Calculated properties

| crystal | space group | case | functional | calculated bandgap [eV] | lab value |
|---|---|---|---|---|---|
| cubic VCoSi | #216 | - | DFT (LDA) | 0.52 | - |
| Sc2MgZnAl2O8 | Imm2 | - | DFT (PBE) | 4.02 | - |
| alpha-NaH2N | - | - | HSE06@PBE | 3.27 | - |
| quartz-type germanium dioxide | - | (0001) surface, 9.6 Å slab | hybrid DFT (HSE06) | 5.13 | bulk GeO2 (hexagonal, quartz type, P3121): band gap = 6.6 eV |
| tetragonal Li2ScInO4 | #119 | (100) surface, 8.5 Å slab | DFT (PBEsol) | 2.62 | - |
| monoclinic SnGeBi4Te8 | #12 | 2D slab, number of layers: 1 | r2SCAN+rVV10 | 0.87 | - |
| tetragonal ordered Hf0.75Zr0.25O2 | #121 | - | GW (G0W0 from PBE) | 6.03 | - |
| monoclinic NbVO5 | #8 | (010) surface, 3.7 Å slab | DFT (r2SCAN) | 2.54 | - |
| Li2AgSn | Fm-3m | (110) surface, 4.5 Å film | revPBE | 0.00 | - |
| rhombohedral AsP | #160 | - | DFT (PBEsol) | 0.00 | AsP (alloy, Cmce): band gap = 0.23 eV (FTIR absorption) |
| SnGeHfSiO8 | Imm2 | - | hybrid DFT (HSE06) | 3.80 | - |
| Zn2SeTe | P3m1 | - | HSE06@PBE | 1.38 | ZnSe0.5Te0.5 (alloy, F-43m): band gap = 2.12 eV |